Computed values

formula & space group & theory & result & experiment \\
\hline
cobalt fluoride CoF$_{3}$ & #12 & r²SCAN+U & average volume per atom 12.7 Å³ per atom & CoF3 (R-3c): volume = 12.09 Å³/atom (diffraction) \\
Na2MnP & Cmcm & r²SCAN & formation enthalpy -0.50 eV atom⁻¹ & - \\
Li3MnSnP3 & Pmmn & r²SCAN & computed band-gap energy 0.69 eV & - \\
sodium lithium palladium oxide NaLiPdO$_{2}$ & #44 & r²SCAN+rVV10 & formation enthalpy -1.32 eV atom⁻¹ & - \\
KInSnTe4 & I-4 & r²SCAN & formation enthalpy -0.56 eV atom⁻¹ & - \\
cesium thallium aluminum oxide CsTlAl$_{2}$O$_{4}$ & #5 & GGA-PBEsol & average volume per atom 16.5 Å³ per atom & - \\
cesium barium fluoride CsBa$_{2}$F$_{5}$ & #44 & HSE & computed band-gap energy 7.45 eV & - \\
protactinium iridium antimonide Pa$_{3}$Ir$_{3}$Sb$_{4}$ & #220 & r²SCAN & average volume per atom 22.4 Å³ per atom & - \\
Co$_{2}$(PO$_{4}$)F & #12 & a test of r²SCAN+U+rVV10's magnetic order (no splitting calculated) & mean altermagnetic spin-splitting energy calculated with the HSE06 hybrid functional 0.000 eV & - \\
NaAu(IO$_{3}$)$_{4}$ & #1 & r²SCAN & theoretical density 5.40 g/cc; ΔE vs. competing phases 7 meV/atom; cohesive energy per atom 2.85 eV atom⁻¹ & - \\
Na$_{7}$O$_{2}$I$_{3}$ & #139 & r²SCAN & theoretical density 3.48 g/cc; ΔE vs. competing phases 0 meV/atom; cohesive energy per atom 2.86 eV atom⁻¹ & - \\
SbTe$_{5}$SI$_{3}$ & #11 & r²SCAN+D4 & average volume per atom 37.1 Å³ per atom & - \\
cesium potassium copper phosphide Cs$_{2}$K$_{3}$Cu$_{7}$P$_{4}$ & #164 & r²SCAN & net magnetic moment μ 0.00 Bohr magnetons per atom & - \\
NiHfS2 & P3m1 & r²SCAN & theoretical density 7.48 g/cc; ΔE vs. competing phases 37 meV/atom; cohesive energy per atom 5.55 eV atom⁻¹ & - \\
LuTaO4 & I41/a & HSE06+D3 & computed minimum direct band gap 6.24 eV; theoretical density 10.03 g/cc; ΔE vs. competing phases 19 meV/atom & LuTaO4 (phase not stated): density = 9.75 g/cm³ \\
C2H4B6O7 & C2 & GGA-PBE & theoretical density 0.71 g/cc; ΔE vs. competing phases 125 meV/atom; cohesive energy per atom 5.84 eV atom⁻¹ & - \\
TlMnO2 & C2/m & r²SCAN+U+rVV10 & max. atomic moment 3.36 μB; saturation magnetic polarisation J$_{s}$ 0.00 T; energy change from FM to the most stable non-FM ordering -30 meV per magnetic atom & - \\
intermetallic Li$_{5}$Mg$_{4}$Hg & #12 & r²SCAN & formation enthalpy -0.14 eV atom⁻¹ & - \\
lithium vanadium fluoride LiV$_{2}$F$_{7}$ & #2 & r²SCAN+rVV10 & average volume per atom 10.5 Å³ per atom & - \\
lanthanum cobalt nickel phosphide La$_{2}$Co$_{2}$Ni$_{2}$P$_{3}$ & #119 & r²SCAN & formation enthalpy -0.93 eV atom⁻¹ & - \\
AgInS2 & Pna21 & HSEsol & computed minimum direct band gap 1.54 eV; theoretical density 4.99 g/cc; ΔE vs. competing phases -50 meV/atom & band gap = 1.98 eV (300 K, polarized electroreflectance); AgInS2 (chalcopyrite, I-42d): density = 5 g/cm³ (low-temperature form) \\
mercury gold sulfide HgAu$_{2}$S$_{2}$ & #64 & r²SCAN+rVV10 & net magnetic moment μ 0.00 Bohr magnetons per atom & - \\
intermetallic LiCoGa$_{2}$ & #225 & r²SCAN & bulk modulus B 118 GPa & - \\
thallium copper beryllium fluoride Tl$_{2}$CuBeF$_{6}$ & #2 & r²SCAN & computed band-gap energy 1.46 eV & - \\